Simulation summary

[SevenNet-l3i5 (machine-learned potential)] InCuO (Pma2) (remark: doubtful: it includes the strain energy of another functional's geometry): formation energy = -0.48 eV/atom
[GGA-PBEsol] SnGe5N8 (R-3m): theoretical electronic band gap = 1.07 eV
[GGA-PBE] wurtzite SiGe (P63mc), -3.6% uniaxial strain along [0001]: theoretical electronic band gap = 0.00 eV [experimental value: Si0.5Ge0.5 (alloy, amorphous): optical gap 1.43 eV (film, hydrogenated a-Si,Ge:H, about 50 at.% Ge, magnetron sputtered, Tauc plot)]
[PET-MAD-S 1.6 (machine-learned potential)] NbVN2 (P3m1): cell volume per atom = 11.8 Å³ per atom
[GGA-PBE] Mg4ZrN4 (P-43m): hole conductivity effective mass (directional harmonic mean) = 1.259 m_0
[MACE-MPA-0 (machine-learned potential)] Mg2Pb (Fm-3m): wavenumber of the lowest-lying optical phonon at the Brillouin zone centre (negative if imaginary) = 158.9 cm^-1
[LDA] PdPt2Ni (Pmmm), uniaxially strained by -1.2% along [010]: net spin moment = 0.00 μB per atom
[LDA] MoSSe (P-6m2) (remark: without LO-TO splitting): maximum zone-center phonon frequency (no LO-TO splitting) = 464 cm^-1 [experimental value: MoSSe (Janus 2H-type monolayer, P3m1): highest zone-centre phonon 444 cm⁻¹ (monolayer, 10 K, Raman)]
[GGA-PBE] HoNiAs2 (P4/nmm): cell volume per atom = 18.2 Å³ per atom
[GGA-PBE] goethite (HFeO2), (010)-plane biaxial strain: +3%, cell clamped out of plane (remark: doubtful): hole conductivity effective mass (directional harmonic mean) = 1.639 m_0, E(ε) − E(0) = 8.209 meV atom⁻¹
[GFN1-xTB (tight binding)] WMoS4 (P-6m2), uniaxially strained by +0.5% along [0001] (remark: doubtful: it relaxed to a cell whose proportions differ from the given one's by over 8%; without LO-TO splitting): maximum zone-center phonon frequency (no LO-TO splitting) = 445 cm^-1
[GGA-PBEsol] Mn6ZnSnC2 (P4/mmm): theoretical density = 8.074 g/cm3, average nearest-neighbor distance = 2.059 angstrom, length of lattice vector a = 3.808 angstrom, c = 7.625 angstrom, average nearest-neighbor distance at the 12-coordinate Sn site = 2.709 angstrom
[MACE-MPA-0 (machine-learned potential)] Ge2STe (R3m), under biaxial strain of +1% in the (10-10) plane: cell volume per atom = 25.0 Å³ per atom
[r²SCAN] NbSi2C3 (P3m1), under biaxial strain of -3.6% in the (11-20) plane: strain along the (11-20) plane normal = 2.294 %
[LDA] CaZrO2I2 (P4mm): theoretical smallest valence-to-conduction band gap at the same k-point = 2.181 eV
[r²SCAN] LaBiAl2O6 (I-42m), -0.5% uniaxial strain along [001]: cell volume per atom = 10.8 Å³ per atom